We ran DFT (PBEsol) on intermetallic YLaIrZn (F-43m) and found that its phonon-limited resistivity at 300 K is 30.0 μΩ cm. We ran r2SCAN meta-GGA on intermetallic HfGaAl2 (I4/mmm) and found that its phonon-limited resistivity at 300 K is 9.9 μΩ cm. We ran DFT (PBEsol) on Ni3Pd3Ge2Si (P-62m) and found that its phonon-limited resistivity at 300 K is 17.0 μΩ cm. We ran r2SCAN meta-GGA on the strontium magnesium gold germanide SrMgAu2Ge2 (P-3m1) and found that its phonon-limited resistivity at 300 K is 42.7 μΩ cm. When intermetallic PtAu2Cu4 (I4/mmm) is calculated with DFT (PBEsol), the phonon-limited resistivity at 300 K is 5.8 μΩ cm. We ran DFT (PBEsol) on intermetallic VWRh6 (P4/mmm) and found that its phonon-limited resistivity at 300 K is 10.8 μΩ cm. We ran r2SCAN meta-GGA on AgAl6 (C2/m) and found that its phonon-limited resistivity at 300 K is 5.8 μΩ cm. We ran DFT (PBEsol) on the vanadium tungsten boride VW2B2 (P4/mbm) and found that its phonon-limited resistivity at 300 K is 19.8 μΩ cm. We ran r2SCAN meta-GGA on intermetallic MoRh (Cmmm) and found that its phonon-limited resistivity at 300 K is 6.7 μΩ cm. When Si3C (P-4m2) (-0.8% biaxial strain in the (001) plane) is calculated with DFT (PBEsol), the phonon-limited resistivity at 300 K is 61.5 μΩ cm. When V3CN2 (Amm2) is calculated with r2SCAN meta-GGA, the phonon-limited resistivity at 300 K is 26.3 μΩ cm. We ran DFT (PBEsol) on Mo4SiCN2 (Pmm2) and found that its phonon-limited resistivity at 300 K is 28.4 μΩ cm. When W5Nb3 (Pm) is calculated with r2SCAN meta-GGA, the phonon-limited resistivity at 300 K is 49.0 μΩ cm. When intermetallic Y2NiZn (P4/mmm) is calculated with DFT (PBEsol) (remark: doubtful), the phonon-limited resistivity at 300 K is 27.4 μΩ cm. We ran DFT (PBEsol) on intermetallic ZrHfAg (P4/nmm) and found that its phonon-limited resistivity at 300 K is 41.2 μΩ cm. When intermetallic ZrTi2Ag (P4/mmm) is calculated with DFT (PBEsol), the phonon-limited resistivity at 300 K is 39.2 μΩ cm. We ran r2SCAN meta-GGA on the niobium nickel silicide Nb2NiSi2 (P4/mbm) and found that its phonon-limited resistivity at 300 K is 47.4 μΩ cm. We ran r2SCAN meta-GGA on intermetallic PdCu (P-6m2) and found that its phonon-limited resistivity at 300 K is 3.5 μΩ cm. Experimentally, PdCu (Pm-3m) has a resistivity of 5.48 μΩ cm (polycrystal, 295 K, resistometry). We ran DFT (PBEsol) on intermetallic LaZr2Ir2 (I4/mmm) (on the lattice of LaTa2Ir2) and found that its phonon-limited resistivity at 300 K is 29.4 μΩ cm. We ran r2SCAN meta-GGA on Ag2Pd3Sn2 (R3m) and found that its phonon-limited resistivity at 300 K is 10.6 μΩ cm. When intermetallic NbNi4Al5 (P4/mmm) is calculated with DFT (PBEsol), the phonon-limited resistivity at 300 K is 12.8 μΩ cm. We ran r2SCAN meta-GGA on V4SiC2P (P-6m2) and found that its phonon-limited resistivity at 300 K is 31.0 μΩ cm. When rock-salt HfN (Fm-3m) (+0.8% uniaxial strain along [111]) is calculated with r2SCAN meta-GGA, the phonon-limited resistivity at 300 K is 15.9 μΩ cm. Experimentally, unstrained HfN (Fm-3m) has a resistivity of 32 μΩ cm (300 K). When intermetallic NbIrCo2 (P4/mmm) (+0.8% biaxial strain in the (110) plane) is calculated with DFT (PBEsol), the phonon-limited resistivity at 300 K is 12.3 μΩ cm. When Hf3BN (R3m) is calculated with r2SCAN meta-GGA, the phonon-limited resistivity at 300 K is 52.9 μΩ cm. When intermetallic Sc3NiAl5 (P-62m) is calculated with r2SCAN meta-GGA, the phonon-limited resistivity at 300 K is 19.4 μΩ cm. We ran DFT (PBEsol) on ordered V3Ge0.5Si0.5 (Pm-3) (remark: doubtful) and found that its phonon-limited resistivity at 300 K is 131.5 μΩ cm. When intermetallic MgScInGa (Pmmm) is calculated with r2SCAN meta-GGA, the phonon-limited resistivity at 300 K is 9.4 μΩ cm. When intermetallic GaAg3 (P-6m2) (on the lattice of AuAg3) is calculated with r2SCAN meta-GGA, the phonon-limited resistivity at 300 K is 7.3 μΩ cm. When ordered Ba0.5Ca0.5ZnGe (P-3m1) is calculated with r2SCAN meta-GGA (remark: doubtful), the phonon-limited resistivity at 300 K is 118.3 μΩ cm. When the tungsten zirconium silicide WZrSi2 (P21/m) (on the lattice of WTiSi2) is calculated with r2SCAN meta-GGA, the phonon-limited resistivity at 300 K is 60.2 μΩ cm. We ran DFT (PBEsol) on BaSrZnAg (F-43m) and found that its phonon-limited resistivity at 300 K is 31.9 μΩ cm.